First-principles data

With hybrid DFT (HSE06), we obtain for α-stannous sulfide a computed minimum vertical band gap of 1.748 eV. In the lab, it shows a smallest direct gap of 1.33 eV (orthorhombic layered, single crystal, 300 K, spectroscopic ellipsometry).
Calculations on O$_4$Se$_3$Y$_4$ [No. 38] with PBEsol0 (remark: doubtful: the k-mesh, or the interpolation on it, may be too coarse) yield a computed minimum vertical band gap of 2.777 eV.
Calculations on Ge₆SSeTe₄ [P3m1] with hybrid DFT (HSE06) yield a computed minimum vertical band gap of 0.961 eV.
Calculations on θ-aluminum(III) oxide with hybrid DFT (HSE06) yield a computed minimum vertical band gap of 6.876 eV. When Al2O3 (α, R-3c) is measured, the band gap is 8.7 eV (single crystal).
Calculations on Al$_2$In$_3$P$_4$Sb [No. 44] with hybrid DFT (HSE06) yield a computed minimum vertical band gap of 1.215 eV.
With HSEsol, we obtain for GaLiSSe [No. 24] (biaxially strained by -1.5% in the (001) plane) a computed minimum vertical band gap of 3.732 eV, an E(ε) − E(0) of 1.359 meV/atom and a direction-averaged in-plane stress σ$_{ip}$ (positive for tension) of -0.708 GPa.
With r2SCANh, we obtain for beryllium selenide (BeSe) [No. 129] a computed minimum vertical band gap of 3.707 eV. As measured, BeSe (zincblende, F-43m) has a smallest direct gap of 5.5 eV (direct gap at zone centre).
With hybrid DFT (HSE06), we obtain for HfS$_4$Sr$_2$ [No. 139] (fixed Ba$_2$HfS$_4$ cell) a computed minimum vertical band gap of 1.878 eV and a median energy of optical transitions of 6.061 eV.